Crystal & Space group & experiment & Theory & Result \\
\hline
Na2MgF4 & Pbam & - & HSE06 & calculated band gap Eg 8.84 eV \\
Nb2Mn4Si5 & Ibam & - & r²SCAN & net magnetization 0.00 μ_B/atom \\
ZnMn4S5 & R3m & - & r2SCAN+rVV10 & V/N 20.7 Å³/atom \\
Cs2(BF4)Cl & I4/mcm & - & r²SCAN & crystal density 3.52 g/cc; cohesive energy per atom 4.51 eV atom⁻¹ \\
Mg2Zr5O12 & P1 & - & r²SCAN & calculated min. direct gap 4.56 eV \\
CsPrTe2 & R-3m & - & PBE & V/N 51.4 Å³/atom \\
TiMoC2 & R-3m & - & r²SCAN & V/N 10.2 Å³/atom \\
bismuth copper oxysulfide (BiCuOS) & P4/nmm & band gap = 1.07 eV (powder, infrared diffuse reflectance) & r2SCANh & calculated band gap Eg 1.37 eV \\
FeScO3 & P63cm & - & r2SCAN+U & crystal density 4.44 g/cc; formation energy with respect to competing phases 23 meV atom⁻¹ \\
K2NaAlH6 & Fm-3m & - & r²SCAN & enthalpy of formation -0.34 eV atom⁻¹ \\
Fr2TaOF5 & Cm & - & HSE06 & calculated min. direct gap 6.80 eV \\
Li10Ag2O7 & I-4m2 & - & r²SCAN & crystal density 3.71 g/cc; formation energy with respect to competing phases 61 meV atom⁻¹; cohesive energy per atom 3.76 eV atom⁻¹ \\